Simulation summary

1. Lu3HfV3OsB16 (Pm): HSE formation enthalpy -0.80 eV atom⁻¹
2. MgSr2H4F2 (I4/mmm, no. 139): r²SCAN smallest separation ΔE_min to the next band for near-edge hole states 1.37 eV, hole effective mass in the lightest direction 0.90 m₀, maximum eigenvalue of the hole effective-mass tensor 1.08 m₀, energy separation between the VBM and the opposite-spin valence band edge 0.00 eV, VB1–VB2 splitting at the VBM 1.53 eV
3. ThPt2Se2S2 (C2/c, no. 15): r²SCAN+rVV10 net magnetization 0.00 μB per atom
4. Rb2HgSiTe4 (C2): r²SCAN+rVV10 calculated electronic band gap 1.42 eV
5. TaAlN2 (P6_3/mmc, no. 194), (20-21)-oriented surface: r²SCAN (remark: may be polar) surface energy 2.66 J m-2
6. BiZn4Sb7O16 (P1): r²SCAN+rVV10 cell volume per atom 16.0 Å³ per atom
7. V2GaLaSr2O9 (P-3m1, no. 164), NM calculation: r²SCAN formation enthalpy -2.96 eV atom⁻¹
8. Al2SiO5 (Cmcm, no. 63): r²SCAN cell volume per atom 9.2 Å³ per atom [observed: Al2SiO5 (P-1): volume = 9.17 Å³/atom (298 K, diffraction)]
9. LuVRu2 (Fm-3m): HSE formation enthalpy -0.35 eV atom⁻¹
10. SnAgKS3 (Pc, no. 7): r²SCAN density 3.62 g/cm³, cohesion energy 3.33 eV atom⁻¹ [observed: SnAgKS3 (orthorhombic): density = 3.741 g/cm³ (calculated from X-ray cell)]
11. Be3Ni2Si (P31m, no. 157): r²SCAN bulk modulus 180 GPa
12. Sr4Hf2Ta9Fe10Sb11S4 (I-4m2): r²SCAN formation enthalpy -0.65 eV atom⁻¹